With hybrid DFT (HSE06), we obtain for orthorhombic LiTmSiO₄ (#62) (remark: 4f levels left out) a computed band gap of 6.73 eV.
With r2SCAN+rVV10, from the optical spectrum, we obtain for monoclinic Ag₂TeS₂ (#12) a plasma energy of the free electrons of 2.65 eV.
Calculations on tetragonal YMnSi (#129) with DFT (r2SCAN) yield a density of 4.92 g/cm³, an energy above competing phases of -16 meV/atom, a cohesive energy of 4.68 eV/atom and a states at Fermi level of 0.37 per eV per atom.
Calculations on rhombohedral Sc₃NCl₃ (#148) with r2SCAN+rVV10 yield a lowest plasma frequency of any direction of 0.29 eV, a highest plasma frequency of any direction of 2.31 eV, a plasma frequency along a of 2.31 eV, a plasma frequency along b of 2.31 eV, a plasma frequency along c of 0.29 eV and a root-mean-square Fermi velocity of 2.81 10⁵ m/s.
Calculations on SrTa2O6 (Pnma) with DFT (r2SCAN) yield a density of 7.64 g/cm³, an energy above competing phases of -30 meV/atom and a cohesive energy of 7.16 eV/atom.
With DFT (r2SCAN), we obtain for tetragonal Pd₈In₂Sb (#123) a volume of 16.8 Å³ per atom.
With r2SCAN, from the optical spectrum, we obtain for orthorhombic Y₄Ni₃Al (#25) a plasma energy of the free electrons of 2.89 eV.
Calculations on orthorhombic Sm₃GaO₆ (#36) with r2SCAN+rVV10 yield a volume of 14.1 Å³ per atom. Experimentally, it has a volume of 14.28 Å³/atom (diffraction).
Calculations on cubic Cu₇Zn₉ (#221) (wavelength: 633, thickness: 10) with DFT (r2SCAN) yield a redness a* of 17, a yellowness b* of 32, a chroma C* of 36, a share of sunlight that a flat surface absorbs of 17 %, a transmittance of daylight through a film 10 nm thick of 69 % and a width of the hyperbolic range of photon energy of 0.00 eV.
Calculations on rhombohedral Y₂AgTe (#166) (temperature: 300, mass of: Ag, mass: 40.0) with Boltzmann equation in r2SCAN, with Ag's mass set to 40 (remark: without scattering by electrons; metallic, and in good metals electrons carry most of the heat; the lattice part leaves out scattering by electrons, so may be too high) yield a mean lattice thermal conductivity at 300 K by the Boltzmann equation in r2SCAN, with one element's mass changed of 3.96 W/(m K), a lattice thermal conductivity in its best direction at 300 K by the Boltzmann equation in r2SCAN, with one element's mass changed of 4.43 W/(m K), a lattice thermal conductivity in its worst direction at 300 K by the Boltzmann equation in r2SCAN, with one element's mass changed of 3.73 W/(m K), a ratio of the best direction's lattice thermal conductivity to the worst's at 300 K by the Boltzmann equation in r2SCAN, with one element's mass changed of 1.19, a mean lattice thermal conductivity with one isotope of each element at 300 K by the Boltzmann equation in r2SCAN, with one element's mass changed of 3.97 W/(m K) and a lattice thermal conductivity along a at 300 K by the Boltzmann equation in r2SCAN, with one element's mass changed of 3.73 W/(m K).
Calculations on Dy2InGe2 (P4/mbm) with DFT (r2SCAN) yield a density of 8.65 g/cm³, an energy above competing phases of 0 meV/atom and a states at Fermi level of 0.45 per eV per atom.
Calculations on hexagonal Mg₂ZnAl₃ (#194) (spin-orbit: if heavy) with DFT (r2SCAN) yield a phonon-limited resistivity at 300 K along the best direction in r2SCAN, with any correction for spin-orbit coupling of 9.44 μΩ cm, a ratio of the highest to the lowest resistivity by direction in r2SCAN, with any correction for spin-orbit coupling of 1.60, a phonon-limited resistivity at 77 K by Ziman's formula in r2SCAN, with any correction for spin-orbit coupling of 1.51 μΩ cm, a rise of the phonon-limited resistivity with temperature at 300 K of 0.375 % per K, a Drude lifetime of the electrons at 300 K in r2SCAN, with any correction for spin-orbit coupling of 9.9 fs and a plasma energy in r2SCAN, with any correction for spin-orbit coupling of 6.78 eV.
Calculations on monoclinic Rb₂NdAs₅O₁₅(101̄) surface (#9) with DFT (r2SCAN) (remark: perhaps lowered by a distortion) yield a surface energy of 0.49 J/m².
Calculations on tetragonal NbCuSi₂ (#129) with DFT (PBEsol) yield a phonon-limited resistivity at 300 K along the best direction of 21.71 μΩ cm, a ratio of the highest to the lowest resistivity by direction of 1.29, a phonon-limited resistivity at 77 K by Ziman's formula of 2.00 μΩ cm, a rise of the phonon-limited resistivity with temperature at 300 K of 0.427 % per K, a Drude lifetime of the electrons at 300 K of 37.5 fs and a plasma energy in PBEsol of 2.26 eV.
Calculations on tetragonal MgIn₂GeN₄(102) surface (#121) with DFT (r2SCAN) yield a surface energy of 1.73 J/m².
With r2SCAN, at 300 K with vibrations, we obtain for LaYAl4 (F-43m) a volume at 300 K with vibrations by r2SCAN of 21.63 Å³ per atom.
With DFT (r2SCAN), we obtain for orthorhombic YCo₂In (#51) (remark: the magnetic order is undecided) a net moment of 0.00 μB per atom.
With r2SCAN+rVV10, we obtain for Y3GaO6 (Cmc21) a net moment of 0.00 μB per atom.
With hybrid DFT (HSE06), we obtain for tetragonal ordered MgSn₀.₅Ge₀.₅P₂ (#82) (temperature: 300) a lattice thermal conductivity along c at 300 K by the Boltzmann equation in HSE06 of 20.08 W/(m K).
Calculations on tetragonal Zr₃SiO₈ (#121) with PBE0 yield a computed least direct gap of 6.68 eV, a computed band gap with spin-orbit coupling of 6.47 eV, a density of 5.59 g/cm³ and an energy above competing phases of 53 meV/atom.
With DFT (r2SCAN), we obtain for Ga4TeSe3 (Cm) an electronic permittivity of 7.28.
With r2SCAN with the gap of HSE06, with independent particles, we obtain for half-Heusler GdPdBi a film's extinction coefficient k at 365 nm of 2.09 and a film's refractive index n at 365 nm of 3.08.
With DFT (r2SCAN), we obtain for BaMn3O6 (C2/m) (remark: the magnetic order is undecided) a net moment of 0.39 μB per atom.
With PBE0, we obtain for triclinic Ba₃Ga₄O₉ (#2) (remark: without LO-TO splitting) a top optical phonon of 761 cm⁻¹.